Computed values

Measurements on V2O3 (R-3c) find a longitudinal speed of sound of 7.517 km/s (α-Al2O3 type (trigonal), single crystal, 273 K, Hill average, ultrasonic pulse), a transverse speed of sound of 4.058 km/s (α-Al2O3 type (trigonal), single crystal, 273 K, Hill average, ultrasonic pulse) and a Debye temperature of 580 K. With DFT-LDA, we obtain for corundum-type V2O3 a longitudinal acoustic velocity (v_L) of 8.61 km/s, a v_T of 4.51 km/s and a Debye temperature θ_D of 711 K.

As measured, Tm (P63/mmc) has a longitudinal speed of sound of 3.02 km/s, a transverse speed of sound of 1.77 km/s and a Debye temperature of 200 K (0 K, from elastic constants). With LAK, we obtain for hexagonal close-packed Tm a longitudinal acoustic velocity (v_L) of 3.28 km/s, a v_T of 1.98 km/s and a Debye temperature θ_D of 205 K.

Experiment gives RbCl (Fm-3m) a longitudinal speed of sound of 3.08 km/s (at 298 K), a transverse speed of sound of 1.658 km/s (isotropic speed) and a Debye temperature of 161.5 K (NaCl structure, from elastic constants, zero pressure). With BEEF-vdW, we obtain for B1 RbCl a longitudinal acoustic velocity (v_L) of 3.06 km/s, a v_T of 1.72 km/s and a Debye temperature θ_D of 164 K.

Measurements on CdSiP2 (I-42d) find a Debye temperature of 282 K (chalcopyrite). Calculations on CdSiP2 in I-42d with vdW-DF3-opt2 yield a longitudinal acoustic velocity (v_L) of 5.76 km/s, a v_T of 3.14 km/s and a Debye temperature θ_D of 373 K.

In experiments on YbB6 (Pm-3m), the Debye temperature is 265 K (298 K, from elastic constants, derived from measured elastic constants). Calculations on YbB6 (ytterbium boride) in Pm-3m with AM05 yield a longitudinal acoustic velocity (v_L) of 6.79 km/s, a v_T of 3.71 km/s and a Debye temperature θ_D of 514 K.

In experiments on CaO (Fm-3m), the longitudinal speed of sound is 8.211 km/s (rock salt, 298 K, Hill average of single-crystal constants, pulse ultrasonics), the transverse speed of sound is 4.928 km/s (rock salt, 298 K, Hill average of single-crystal constants, pulse ultrasonics) and the Debye temperature is 671 K (300 K, from elastic constants). Calculations on CaO (calcium oxide) with revTPSS yield a longitudinal acoustic velocity (v_L) of 8.01 km/s, a v_T of 4.84 km/s and a Debye temperature θ_D of 663 K.

In experiments on LuCoC2 (Amm2), the Debye temperature is 444 K (orthorhombic CeNiC2-type, calorimetric, low temperature specific heat). With r2SCAN meta-GGA, we obtain for LuCoC2 in Amm2 a longitudinal acoustic velocity (v_L) of 5.92 km/s, a v_T of 3.37 km/s and a Debye temperature θ_D of 492 K.

Measurements on LaPd2As2 (I4/mmm) find a Debye temperature of 261 K (calorimetric, low-temperature specific heat). With MS2, we obtain for LaPd2As2 in I4/mmm a longitudinal acoustic velocity (v_L) of 4.49 km/s, a v_T of 2.25 km/s and a Debye temperature θ_D of 280 K.

In experiments on SiC (F-43m), the longitudinal speed of sound is 11.2 km/s (cubic) and the Debye temperature is 1200 K (3C, 300 K). In experiments on SiC (phase not stated), the transverse speed of sound is 7485 m/s (ceramic). With rev-vdW-DF2, we obtain for β-SiC a longitudinal acoustic velocity (v_L) of 12.1 km/s, a v_T of 7.68 km/s and a Debye temperature θ_D of 1139 K.

Measurements on CsOs2O6 (Fd-3m) find a Debye temperature of 232 K (β-pyrochlore). With r2SCAN+D4, we obtain for beta-pyrochlore CsOs2O6 a longitudinal acoustic velocity (v_L) of 5.82 km/s, a v_T of 3.38 km/s and a Debye temperature θ_D of 458 K.

Calculations on 1T-CrTe2 with r2SCAN meta-GGA yield a longitudinal acoustic velocity (v_L) of 2.79 km/s, a v_T of 1.44 km/s and a Debye temperature θ_D of 153 K.

Measurements on W (Im-3m) find a longitudinal speed of sound of 5.15 km/s, a transverse speed of sound of 2887 m/s (293 K) and a Debye temperature of 312 K (298 K). Calculations on W in Im-3m with DFT (PBE) yield a longitudinal acoustic velocity (v_L) of 5.17 km/s, a v_T of 2.82 km/s and a Debye temperature θ_D of 370 K.

In experiments on AlP (F-43m), the Debye temperature is 687 K (300 K). Calculations on cubic AlP with revTPSS yield a longitudinal acoustic velocity (v_L) of 8.00 km/s, a v_T of 4.49 km/s and a Debye temperature θ_D of 539 K.

Experimentally, Mo (Im-3m) has a longitudinal speed of sound of 6250 m/s, or 6.25 km/s (298 K), a transverse speed of sound of 3510 m/s and a Debye temperature of 450 K (bcc). Calculations on Mo in Im-3m with vdW-DF2 yield a longitudinal acoustic velocity (v_L) of 6.19 km/s, a v_T of 3.30 km/s and a Debye temperature θ_D of 428 K.

Measurements on Ti2AlN (P63/mmc) find a longitudinal speed of sound of 8700 m/s (211 MAX phase), a transverse speed of sound of 5.1 km/s (polycrystal, ultrasonic pulse echo) and a Debye temperature of 600 K (211 MAX phase, diffraction). Calculations on Ti2AlN in P63/mmc with revPBE yield a longitudinal acoustic velocity (v_L) of 8.48 km/s, a v_T of 5.22 km/s and a Debye temperature θ_D of 721 K.

Experimentally, Al2O3 (R-3c) has a longitudinal speed of sound of 10.88 km/s (300 K, isotropic average from single-crystal moduli), a transverse speed of sound of 6.373 km/s (polycrystal, 298 K, ultrasonic interferometry) and a Debye temperature of 1030 K (hexagonal). With DFT-LDA, we obtain for α-Al2O3 in R-3c a longitudinal acoustic velocity (v_L) of 10.8 km/s, a v_T of 6.33 km/s and a Debye temperature θ_D of 1029 K.

When Ru (P63/mmc) is measured, the longitudinal speed of sound is 6530 m/s (hcp, 293 K), the transverse speed of sound is 3.93 km/s (single crystal, 295 K) and the Debye temperature is 555 K (compiled low-temperature limit). With revPBE+D3, we obtain for hcp Ru in P63/mmc a longitudinal acoustic velocity (v_L) of 7.11 km/s, a v_T of 4.18 km/s and a Debye temperature θ_D of 582 K.

Calculations on CrP4 in C2/c with optB86b-vdW yield a longitudinal acoustic velocity (v_L) of 8.26 km/s, a v_T of 5.13 km/s and a Debye temperature θ_D of 675 K.

Measurements on K (Im-3m) find a longitudinal speed of sound of 2600 m/s (bcc, 293 K), a transverse speed of sound of 1.22 km/s (293 K) and a Debye temperature of 100 K. Calculations on bcc K with vdW-DF-cx yield a longitudinal acoustic velocity (v_L) of 2.39 km/s, a v_T of 1.21 km/s and a Debye temperature θ_D of 89.9 K.

Experiment gives Pd (Fm-3m) a longitudinal speed of sound of 4.57 km/s (ultrasonic), a transverse speed of sound of 1900 m/s (fcc) and a Debye temperature of 275 K (fcc, calorimetric, approximate). With r2SCAN meta-GGA, we obtain for Pd a longitudinal acoustic velocity (v_L) of 4.68 km/s, a v_T of 2.20 km/s and a Debye temperature θ_D of 297 K.

Measurements on ZrC (Fm-3m) find a longitudinal speed of sound of 8.24 km/s (298 K) and a Debye temperature of 617 K (NaCl type, 298 K, diffraction, X-ray Debye-Waller factors). Calculations on rock-salt ZrC in Fm-3m with r2SCAN+D4 yield a longitudinal acoustic velocity (v_L) of 8.40 km/s, a v_T of 5.14 km/s and a Debye temperature θ_D of 718 K.

Measurements on NaBrO3 (P213) find a longitudinal speed of sound of 3.954 km/s (cubic, single crystal, 298 K, Hill average of single-crystal constants, adiabatic, ultrasonic pulse), a transverse speed of sound of 2.235 km/s (cubic, single crystal, 298 K, Hill average of single-crystal constants, adiabatic, ultrasonic pulse) and a Debye temperature of 217 K (from elastic constants, BrO3 counted as one unit). With r2SCAN meta-GGA, we obtain for NaBrO3 in P213 a longitudinal acoustic velocity (v_L) of 4.18 km/s, a v_T of 2.38 km/s and a Debye temperature θ_D of 321 K.

Calculations on intermetallic SmPd2Al3 in P6/mmm with BLYP yield a longitudinal acoustic velocity (v_L) of 4.96 km/s, a v_T of 2.67 km/s and a Debye temperature θ_D of 334 K.

Measurements on FeS2 (Pa-3) find a longitudinal speed of sound of 8000 m/s (pyrite, average for the mineral), a transverse speed of sound of 5.18 km/s (pyrite) and a Debye temperature of 645 K (pyrite, calorimetric). Calculations on pyrite FeS2 in Pa-3 with r2SCAN+rVV10 yield a longitudinal acoustic velocity (v_L) of 8.40 km/s, a v_T of 5.40 km/s and a Debye temperature θ_D of 747 K.

Measurements on ZrNi5 (F-43m) find a Debye temperature of 485 K (AuBe5 type). Calculations on AuBe5-type ZrNi5 in F-43m with vdW-DF3-opt2 yield a longitudinal acoustic velocity (v_L) of 6.05 km/s, a v_T of 3.23 km/s and a Debye temperature θ_D of 465 K.

In experiments on Ta (Im-3m), the longitudinal speed of sound is 4.19 km/s (polycrystal, ambient reference value in a shock-compression study), the transverse speed of sound is 2040 m/s (polycrystal) and the Debye temperature is 230 K (approximate value). With optB88-vdW, we obtain for bcc Ta a longitudinal acoustic velocity (v_L) of 4.08 km/s, a v_T of 1.86 km/s and a Debye temperature θ_D of 237 K.

In the lab, Li2Pd3B (P4332) shows a Debye temperature of 221 K (polycrystal, calorimetric, normal state in 7 T, relaxation calorimetry). Calculations on Li2Pd3B (lithium palladium boride) in P4332 with optB88-vdW yield a longitudinal acoustic velocity (v_L) of 4.68 km/s, a v_T of 2.00 km/s and a Debye temperature θ_D of 280 K.

When PbTaSe2 (P-6m2) is measured, the Debye temperature is 161 K (from the low-temperature heat capacity, on a single crystal). With vdW-DF2, we obtain for PbTaSe2 (lead tantalum selenide) in P-6m2 a longitudinal acoustic velocity (v_L) of 3.06 km/s, a v_T of 1.58 km/s and a Debye temperature θ_D of 166 K.

Experimentally, ReB2 (P63/mmc) has a Debye temperature of 731 K (hexagonal ReB2 type, 295 K, from elastic constants, resonant ultrasound spectroscopy). Calculations on hexagonal ReB2 in P63/mmc with vdW-DF3-opt2 yield a longitudinal acoustic velocity (v_L) of 7.50 km/s, a v_T of 4.67 km/s and a Debye temperature θ_D of 729 K.

With r2SCAN+rVV10, we obtain for DyCuGe (dysprosium copper germanide) in P63mc a longitudinal acoustic velocity (v_L) of 4.48 km/s, a v_T of 2.61 km/s and a Debye temperature θ_D of 322 K.

Calculations on spinel MnCr2S4 in Fd-3m with DFT (PBE) yield a longitudinal acoustic velocity (v_L) of 5.77 km/s, a v_T of 3.04 km/s and a Debye temperature θ_D of 384 K.

In experiments on Tc (P63/mmc), the longitudinal speed of sound is 6220 m/s (hcp, polycrystal, 298 K), the transverse speed of sound is 3270 m/s (hcp, polycrystal, 298 K) and the Debye temperature is 454 K (compiled low-temperature limit). Calculations on hexagonal close-packed Tc with SCAN yield a longitudinal acoustic velocity (v_L) of 6.62 km/s, a v_T of 3.37 km/s and a Debye temperature θ_D of 463 K.